r2SCAN+rVV10 gives Ge7SiAs8Se8 (space group Fdd2) (gap: HSE06, wavelength: 589, thickness: 500) a theoretical Kane energy at the minimum direct band gap of 0.01 eV.

PBEsol, quasi-harmonic to first order gives BaZnGe (space group P6_3/mmc) a PBEsol coefficient of linear thermal expansion (CLTE) at 300 K, averaged over the three axes of 15.1 ×10⁻⁶ K⁻¹, a PBEsol mean coefficient of linear thermal expansion (CLTE) between 300 and 1000 K of 15.4 ×10⁻⁶ K⁻¹, an average Grüneisen parameter at 300 K (PBEsol) of 1.33 and a thermal pressure coefficient αK_T at 300 K (PBEsol) of 2.02 MPa/K.

r2SCAN+D4 predicts that ZrPtSi (space group Pnma) has a mean atomic volume of 16 Å^3/atom. Experiment gives it a volume of 16.17 Å³/atom (295 K, diffraction).

DFT (r2SCAN) predicts that MoCrC2 (space group P-6m2) has a ΔHf of 0.0 eV atom⁻¹.

DFT (PBEsol) predicts that CaY2C6 (space group C2/m) has a magnetization M of 0.0 μB per atom.

r2SCAN, harmonic gives PtS-type platinum monoxide an upper bound of the lowest-frequency phonon gap divided by its lower bound (r²SCAN calculation, 1 without a gap) of 1.93, a maximum phonon frequency (r2SCAN) of 670 cm-1 and a lowest optical phonon frequency ω_opt(Γ) in r2SCAN (< 0 if imaginary) of 136 cm-1.

DFT (r2SCAN) predicts that KLiO (space group P6_3/mmc) has a mean atomic volume of 14 Å^3/atom.

r2SCAN+rVV10 predicts that tetragonal Rb2TeBr6 (space group I4/m) has a magnetization M of 0.0 μB per atom.

DFT (r2SCAN) predicts that EuNbO3 (space group Pm-3m) has a ΔHf of -3.0 eV atom⁻¹.

r2SCAN+rVV10, averaged at 300 K gives CaMg5Sb2As2 (space group P-3m1) a mean hole effective mass mh* of 1.04 m0.

DFT (r2SCAN) predicts that La3Y3Ir2 (space group P21/m) has a magnetization M of 0.1 μB per atom.

hybrid DFT (HSE06) predicts that Rb2Pd3S4 (space group Fddd) has a theoretical Eg^dir of 2.48 eV, a ρ of 4.48 g/cc and a decomposition energy (negative if stable) of -82 meV per atom.

DFT (r2SCAN) gives indium(III) fluoride (space group Pm-3m) (remark: without LO-TO splitting) a maximum zone-center phonon frequency (no LO-TO splitting) of 549 cm-1.

r2SCAN+rVV10 gives CsTi2Bi2H (space group P4/mmm) a magnetization M of 0.0 μB per atom.

r2SCAN+rVV10 gives Li2AgBiSe3 (space group Cc) a magnetization M of 0.0 μB per atom.

r2SCAN+rVV10 gives zinc carbodiimide (space group R-3m) a bulk modulus B of 129 GPa.